Computed values

At the HISS level, GaNiRuZn [F-43m, No. 216] shows a lowest optical phonon at the zone centre (negative if imaginary) of 214.4 cm⁻¹.

According to optB88-vdW, L12 InPt<sub>3</sub> (+0.75% uniaxial strain parallel to [111]) has a density of states within about 0.2 eV of the Fermi level of 0.816 states/eV per atom, a mean Fermi velocity of 3.728 10⁵ m/s, an energy relative to the unstrained cell of 0.627 meV/atom and a uniaxial stress, positive in tension of 1.515 GPa.

At the MACE-MPA-0 (machine-learned potential) level, CrCuTe4 [P2/m] (+1.5% biaxial strain in the (100) plane) shows an energy relative to the unstrained cell of 2.297 meV/atom and a mean in-plane stress, positive in tension of 0.909 GPa.

According to PBEsol+D3, GaAlSSe2 [Cc] has a volume of 23 Å³ per atom.

According to DFT (PBEsol), rutile GeO<sub>2</sub> has a shear modulus (Hill average) of 132.6 GPa, a Young's modulus (Hill average) of 333.6 GPa, an elastic constant C11 of 293.2 GPa, an elastic constant C12 of 171.8 GPa, an elastic constant C13 of 166.7 GPa and an elastic constant C33 of 534.1 GPa. As measured, it has a shear modulus of 150 GPa (tetragonal, isotropic average), a Young's modulus of 378 GPa (tetragonal), a C11 of 337.2 GPa (rutile structure, 298 K), a C12 of 188.2 GPa (single crystal, ultrasonics), a C13 of 187.4 GPa (rutile structure, 298 K) and a C33 of 599.4 GPa (single crystal, ultrasonics).

At the HSEsol level, Cu<sub>2</sub>Ni<sub>2</sub>PdSc [Imm2, No. 44] shows a volume of 13 Å³ per atom.

According to HSE06 hybrid DFT, AgNaSeTe<sub>2</sub> [C2/c, No. 15] has a volume of 31 Å³ per atom.

At the SevenNet-l3i5 (machine-learned potential) level, CaK<sub>2</sub>O<sub>4</sub>Pb [P2/m, No. 10] shows a volume of 16 Å³ per atom.